First-principles data

- Na2Ba6Si4O15 (space group P21/c, monoclinic): DFT (r2SCAN) slope of E_g versus pressure 40.6 meV/GPa, theoretical hydrostatic deformation potential of the gap (dE_g/dlnV) -3.33 eV, theoretical logarithmic volume derivative of the minimum direct bandgap -3.43 eV, inverse volume compressibility 82.1 GPa
- InGaS3 (space group Cmc21, orthorhombic): r2SCAN+rVV10 slope of E_g versus pressure -7.7 meV/GPa, theoretical hydrostatic deformation potential of the gap (dE_g/dlnV) 0.26 eV, theoretical logarithmic volume derivative of the minimum direct bandgap 0.83 eV, inverse volume compressibility 33.9 GPa
- InAl4S7 (space group Pmn21, orthorhombic): DFT (r2SCAN) slope of E_g versus pressure -7.4 meV/GPa, theoretical hydrostatic deformation potential of the gap (dE_g/dlnV) 0.17 eV, theoretical logarithmic volume derivative of the minimum direct bandgap -0.31 eV, logarithmic volume derivative of the magnetic moment 0.21, inverse volume compressibility 23.1 GPa
- Cu2V2O7 (space group P-1): DFT (r2SCAN) slope of E_g versus pressure -3.7 meV/GPa, theoretical hydrostatic deformation potential of the gap (dE_g/dlnV) 0.26 eV, theoretical logarithmic volume derivative of the minimum direct bandgap -0.53 eV, logarithmic volume derivative of the magnetic moment 0.04, inverse volume compressibility 69.9 GPa [observed: bulk modulus = 67 GPa (give or take 8, at room temperature, by x-ray diffraction under pressure, on a single crystal)]
- RbAcPdO3 (space group C2/m, monoclinic): DFT (r2SCAN) slope of E_g versus pressure -0.3 meV/GPa, theoretical hydrostatic deformation potential of the gap (dE_g/dlnV) 0.02 eV, theoretical logarithmic volume derivative of the minimum direct bandgap -1.05 eV, inverse volume compressibility 65.1 GPa
- BaReH9 (space group P63/mmc, hexagonal): DFT (r2SCAN) slope of E_g versus pressure -38.9 meV/GPa, theoretical hydrostatic deformation potential of the gap (dE_g/dlnV) 1.30 eV, theoretical logarithmic volume derivative of the minimum direct bandgap 1.30 eV, inverse volume compressibility 33.5 GPa [observed: bulk modulus = 23.9 GPa (powder, X-ray diffraction in a diamond anvil cell to 33 GPa)]
- CaGa2SnO6 (space group R3): DFT (r2SCAN) slope of E_g versus pressure 35.4 meV/GPa, theoretical hydrostatic deformation potential of the gap (dE_g/dlnV) -5.72 eV, theoretical logarithmic volume derivative of the minimum direct bandgap -6.11 eV, inverse volume compressibility 162 GPa
- Ba2SeF2 (space group I4/mmm, tetragonal): r2SCAN+rVV10 slope of E_g versus pressure 28.6 meV/GPa, theoretical hydrostatic deformation potential of the gap (dE_g/dlnV) -1.40 eV, theoretical logarithmic volume derivative of the minimum direct bandgap -1.36 eV, inverse volume compressibility 48.9 GPa
- AgCuP2O6 (space group C2/c, monoclinic): DFT (r2SCAN) slope of E_g versus pressure -190 meV/GPa, theoretical hydrostatic deformation potential of the gap (dE_g/dlnV) 4.52 eV, theoretical logarithmic volume derivative of the minimum direct bandgap 4.97 eV, inverse volume compressibility 23.8 GPa
- HgBeSe2 (space group Pna21, orthorhombic): DFT (r2SCAN) slope of E_g versus pressure 46.7 meV/GPa, theoretical hydrostatic deformation potential of the gap (dE_g/dlnV) -2.94 eV, theoretical logarithmic volume derivative of the minimum direct bandgap -2.94 eV, inverse volume compressibility 63.0 GPa
- Rb2BaCr2O8 (space group R-3m, rhombohedral): DFT (r2SCAN) slope of E_g versus pressure 1.6 meV/GPa, theoretical hydrostatic deformation potential of the gap (dE_g/dlnV) -0.06 eV, theoretical logarithmic volume derivative of the minimum direct bandgap -0.28 eV, inverse volume compressibility 40.5 GPa
- AgIn2PSe2 (space group I-4m2, tetragonal): r2SCAN+rVV10 slope of E_g versus pressure 40.7 meV/GPa, theoretical hydrostatic deformation potential of the gap (dE_g/dlnV) -2.40 eV, theoretical logarithmic volume derivative of the minimum direct bandgap -2.40 eV, inverse volume compressibility 59.0 GPa
- AgVF6 (space group C2/m, monoclinic): DFT (r2SCAN) slope of E_g versus pressure -30.8 meV/GPa, theoretical hydrostatic deformation potential of the gap (dE_g/dlnV) 0.18 eV, theoretical logarithmic volume derivative of the minimum direct bandgap 0.18 eV, inverse volume compressibility 5.8 GPa
- La3MnO6 (space group Cmc21, orthorhombic): r2SCAN+U slope of E_g versus pressure -16.8 meV/GPa, theoretical hydrostatic deformation potential of the gap (dE_g/dlnV) 1.76 eV, theoretical logarithmic volume derivative of the minimum direct bandgap 1.52 eV, logarithmic volume derivative of the magnetic moment 0.13, inverse volume compressibility 105 GPa
- RhAsS (space group P213, cubic): DFT (r2SCAN) slope of E_g versus pressure 20.5 meV/GPa, theoretical hydrostatic deformation potential of the gap (dE_g/dlnV) -3.19 eV, theoretical logarithmic volume derivative of the minimum direct bandgap -1.90 eV, inverse volume compressibility 155 GPa
- MgCoMnF6 (space group P-31c, trigonal): r2SCAN+U slope of E_g versus pressure -46.8 meV/GPa, theoretical hydrostatic deformation potential of the gap (dE_g/dlnV) 4.36 eV, theoretical logarithmic volume derivative of the minimum direct bandgap 4.34 eV, logarithmic volume derivative of the magnetic moment 0.05, inverse volume compressibility 93.1 GPa
- PbCrO(BO3) (space group Pnma, orthorhombic): r2SCAN+U slope of E_g versus pressure -69.1 meV/GPa, theoretical hydrostatic deformation potential of the gap (dE_g/dlnV) 5.31 eV, theoretical logarithmic volume derivative of the minimum direct bandgap 4.77 eV, logarithmic volume derivative of the magnetic moment 0.07, inverse volume compressibility 76.8 GPa
- Mg30NiVO32 (space group P4/mmm): r2SCAN+U slope of E_g versus pressure 4.4 meV/GPa, theoretical hydrostatic deformation potential of the gap (dE_g/dlnV) -0.75 eV, logarithmic volume derivative of the magnetic moment 0.01, inverse volume compressibility 169 GPa
- wurtsalt ZnZrN2 (space group P3m1, trigonal): DFT (r2SCAN) slope of E_g versus pressure 1.2 meV/GPa, theoretical hydrostatic deformation potential of the gap (dE_g/dlnV) -0.24 eV, inverse volume compressibility 193 GPa
- Rb7EuFe6O2(PO4)8 (space group P-1): r2SCAN+U slope of E_g versus pressure 43.1 meV/GPa, theoretical hydrostatic deformation potential of the gap (dE_g/dlnV) -2.15 eV, theoretical logarithmic volume derivative of the minimum direct bandgap -1.58 eV, logarithmic volume derivative of the magnetic moment 0.01, inverse volume compressibility 50.0 GPa
- C6H3OP (space group Pnma, orthorhombic): r2SCAN+rVV10 slope of E_g versus pressure -123 meV/GPa, theoretical hydrostatic deformation potential of the gap (dE_g/dlnV) 1.32 eV, theoretical logarithmic volume derivative of the minimum direct bandgap 1.32 eV, inverse volume compressibility 10.8 GPa
- Sm(SeO3)Cl (space group Pnma): DFT (r2SCAN) (remark: 4f levels left out) slope of E_g versus pressure -52.8 meV/GPa, theoretical hydrostatic deformation potential of the gap (dE_g/dlnV) 1.56 eV, inverse volume compressibility 29.5 GPa
- Tl2TeCl6 (space group Fm-3m, cubic): r2SCAN+rVV10 slope of E_g versus pressure -81.5 meV/GPa, theoretical hydrostatic deformation potential of the gap (dE_g/dlnV) 1.86 eV, theoretical logarithmic volume derivative of the minimum direct bandgap 1.41 eV, inverse volume compressibility 22.8 GPa
- Rb2AgBr3 (space group Pnma, orthorhombic): r2SCAN+rVV10 slope of E_g versus pressure 59.7 meV/GPa, theoretical hydrostatic deformation potential of the gap (dE_g/dlnV) -1.08 eV, theoretical logarithmic volume derivative of the minimum direct bandgap -1.27 eV, inverse volume compressibility 18.0 GPa [observed: bulk modulus = 17.5 GPa (single crystal, 293 K, single-crystal X-ray diffraction in a diamond anvil cell)]
- C12H10ClFN2O2 (space group P-1, triclinic): r2SCAN+rVV10 slope of E_g versus pressure -32.8 meV/GPa, theoretical hydrostatic deformation potential of the gap (dE_g/dlnV) 0.37 eV, theoretical logarithmic volume derivative of the minimum direct bandgap 0.82 eV, inverse volume compressibility 11.3 GPa
- FeCr2Se4 (space group C2/m, monoclinic): DFT (r2SCAN) slope of E_g versus pressure -33.2 meV/GPa, theoretical hydrostatic deformation potential of the gap (dE_g/dlnV) 2.13 eV, theoretical logarithmic volume derivative of the minimum direct bandgap 0.53 eV, logarithmic volume derivative of the magnetic moment 0.33, inverse volume compressibility 64.3 GPa
- PbTi2O6 (space group C2/m, monoclinic): DFT (r2SCAN) slope of E_g versus pressure 31.1 meV/GPa, theoretical hydrostatic deformation potential of the gap (dE_g/dlnV) -4.91 eV, theoretical logarithmic volume derivative of the minimum direct bandgap -5.54 eV, inverse volume compressibility 158 GPa
- CsNaZn2P2 (space group P-3m1): DFT (r2SCAN) slope of E_g versus pressure -4.0 meV/GPa, theoretical hydrostatic deformation potential of the gap (dE_g/dlnV) 0.15 eV, theoretical logarithmic volume derivative of the minimum direct bandgap -3.78 eV, inverse volume compressibility 37.1 GPa
- Ca2AgTeO6 (space group P1): DFT (r2SCAN) slope of E_g versus pressure 4.5 meV/GPa, theoretical hydrostatic deformation potential of the gap (dE_g/dlnV) -0.41 eV, theoretical logarithmic volume derivative of the minimum direct bandgap -0.78 eV, logarithmic volume derivative of the magnetic moment 0.22, inverse volume compressibility 91.6 GPa
- Ag2MnGeTe4 (space group I-42m, tetragonal): r2SCAN+rVV10 slope of E_g versus pressure 29.7 meV/GPa, theoretical hydrostatic deformation potential of the gap (dE_g/dlnV) -1.37 eV, theoretical logarithmic volume derivative of the minimum direct bandgap -1.37 eV, logarithmic volume derivative of the magnetic moment 0.13, inverse volume compressibility 46.1 GPa
- Zn2OF2 (space group Ibam): DFT (r2SCAN) slope of E_g versus pressure -7.6 meV/GPa, theoretical hydrostatic deformation potential of the gap (dE_g/dlnV) 0.62 eV, theoretical logarithmic volume derivative of the minimum direct bandgap 0.62 eV, inverse volume compressibility 82.1 GPa
- InCr5S8 (space group P1, triclinic): DFT (r2SCAN) slope of E_g versus pressure -4.7 meV/GPa, theoretical hydrostatic deformation potential of the gap (dE_g/dlnV) 0.28 eV, logarithmic volume derivative of the magnetic moment 0.34, inverse volume compressibility 58.3 GPa